{"compound": "YCI", "space_group": "C2/m, no. 12", "system": "2D sheet, 2-layer", "method": "DFT-LDA", "density of states within about 0.2 eV of the Fermi level [states/eV per atom]": 0.257}
{"compound": "diamond cubic Si", "method": "GW (G₀W₀@PBE)", "computed band gap [eV]": 1.07, "lab value": "band gap 1.12 eV (cubic, 298 K)"}
{"compound": "RuPd2NiGe2", "space_group": "P-4m2", "system": "neutral Ru-on-Ni antisite, 24-atom cell", "method": "DFT (PBE)", "density of states within about 0.4 eV of the Fermi level [states/eV per atom]": 0.773}
{"compound": "HfZr2TiS8", "space_group": "Amm2, no. 38", "system": "2D sheet, 2-layer", "method": "HSE06 hybrid DFT", "computed smallest direct gap [eV]": 2.006}
{"compound": "PtSeTe", "space_group": "P3m1, no. 156", "system": "point defect S_Se, 1 out of 9", "method": "DFT (PBE)", "density of states within about 0.4 eV of the Fermi level [states/eV per atom]": 0.322}
{"compound": "wurtzite BeO", "space_group": "P63mc", "system": "(10-10) surface, 4.7 Å film", "method": "DFT (PBEsol)", "electron affinity [eV]": 1.47, "lab value": "BeO (P63mc): electron affinity 1.5 eV"}
{"compound": "CaMg2Ni3H9", "space_group": "P-3m1, no. 164", "method": "MACE-MPA-0 (machine-learned potential)", "shear modulus (Hill average) [GPa]": 41.89, "Young's modulus (Hill average) [GPa]": 109.4, "highest zone-centre vibration of the computed cell [cm⁻¹]": 1548, "energy of mixing from CaNiH3 and MgNiH3 in the R-3m structure [meV/atom]": 3.849, "Poisson's ratio (Hill average)": 0.306, "longitudinal speed of sound in a polycrystal [km/s]": 6.263}
{"compound": "Ca3H2I4(100) slab", "space_group": "I4/mmm, no. 139", "system": "slab thickness = 13.4 Å", "method": "r2SCAN meta-GGA", "surface energy [J/m²]": 0.17}
{"compound": "IrCoCdSi(110) slab", "space_group": "P4mm, no. 99", "system": "slab thickness = 6.0 Å", "method": "DFT (PBEsol)", "surface energy [J/m²]": 1.87}
{"compound": "ZrTi2TaSi8", "space_group": "Pmm2, no. 25", "method": "MACE-MPA-0 (machine-learned potential)", "energy of formation [eV per atom]": -0.53}
{"compound": "InGaAl4N6", "space_group": "Cm", "system": "S substituting for N (site 5 of 6), 16.7% S", "method": "DFT (PBE)", "remark": "doubtful", "net spin moment of the cell [μB]": 0.440, "largest spin moment on one atom [μB]": 0.070}
{"compound": "α-GeSe", "space_group": "Pnma, no. 62", "system": "2D sheet, 2-layer", "method": "rSCAN", "ionization potential [eV]": 4.74, "lab value": "GeSe (orthorhombic layered, Pnma): ionisation energy 5.48 eV (XPS)"}